According to GGA-PBEsol, the tantalum tungsten nitride Ta3W3N4 (#99) (uniaxially strained by +1.5% along [001]) has a mean atomic volume of 11.6 A^3/atom.
According to GFN1-xTB (tight binding), gray tin (Sn) has an empirically estimated Vickers hardness of 2.706 GPa, a polycrystalline P-wave velocity of 3.800 km/s, an aggregate shear-wave velocity V_S of 1.769 km/s and an elastic Debye temperature θ_D of 182.3 K. Experimentally, it has a Debye temperature of 210 K (gray, calorimetric, low-temperature limit). Experimentally, Sn (I41/amd) has a Vickers hardness of 0.05 GPa, a longitudinal speed of sound of 3.3 km/s (isotropic) and a transverse speed of sound of 1.67 km/s (polycrystal, 295 K).
At the GGA-PBE level, Pb2AsVO6 (Pmm2) shows a formation energy per atom of -1.49 eV/atom.
At the GFN1-xTB (tight binding) level, the zirconium tin platinum sulfide Zr2SnPtS8 (#12) (remark: doubtful: the gap is so narrow that the bands may be inverted) shows an electron band mass of 0.50 m₀.
According to PBE+D3(BJ), the lithium sulfide Li2S (#225) (lattice fixed to that of Li2Se) has a B_0 of 24 GPa. In the lab, unstrained Li2S (Fm-3m) shows a bulk modulus of 52 GPa.
According to PET-OMat-S (machine-learned potential), the Ti-Co-Cu-Pt compound TiCoCuPt (#99) has a formation energy per atom of -0.27 eV/atom.
According to revPBE, δ-TiN (uniaxially strained by +1.5% along [111]) has a near-Fermi-level density of states (DOS, window half-width ≈ 0.2 eV) of 0.413 states/eV per atom and a ⟨v_F⟩ of 7.133 10⁵ m/s.
At the DFT-LDA level, the lanthanum iron titanium sulfide La2FeTiS6 (#225) (remark: doubtful) shows a near-Fermi-level density of states (DOS, window half-width ≈ 0.2 eV) of 0.294 states/eV per atom.
At the revPBE level, MnSnO4 (Cmmm) shows a largest single-site spin moment (m_max) of 2.582 μB.
According to GGA-PBEsol, SnGe7 (Cm) (-1% biaxial strain in the (001) plane) has a cell length a of 13.42 angstrom, a cell parameter along the b axis of 4.046 angstrom, a cell parameter along the c axis of 7.136 angstrom, a calculated density of 5.450 g/cm3, an average nearest-neighbour interatomic distance of 2.461 angstrom and a shortest Sn–X distance (X in the first shell) of 2.578 angstrom.
At the GGA-PBE level, GeSi2O6 (#5) (uniaxially strained by -1% along [100]) shows a strain energy per atom of 0.345 meV/atom and an applied uniaxial stress (σ > 0 for tension) of -0.638 GPa.
At the GLLB-SC level, ordered AlAs0.25Sb0.75 (#8) (+0.75% (010) biaxial strain) shows a hole eff. mass (directional harmonic avg.) of 0.232 m₀.
At the PW91 level, InBi (P63/mmc) (remark: doubtful: it includes the strain energy of another functional's geometry) shows a ΔE relative to F-43m of 77.83 meV/atom.
At the PBE+D3(BJ) level, Mo3TaS6Se2 (#44) (uniaxially strained by -1% along [100]) (remark: doubtful) shows a near-Fermi-level density of states (DOS, window half-width ≈ 0.4 eV) of 0.243 states/eV per atom.
At the DFT-LDA level, the cobalt palladium nickel germanide CoPd2NiGe4 (#6) (under 3 GPa pressure) shows a mean atomic volume of 13.8 A^3/atom.
At the r²SCAN level, B2 ScAl (Pm-3m) (remark: without LO-TO splitting) shows a maximum zone-center phonon frequency (no LO-TO splitting) of 295 cm-1.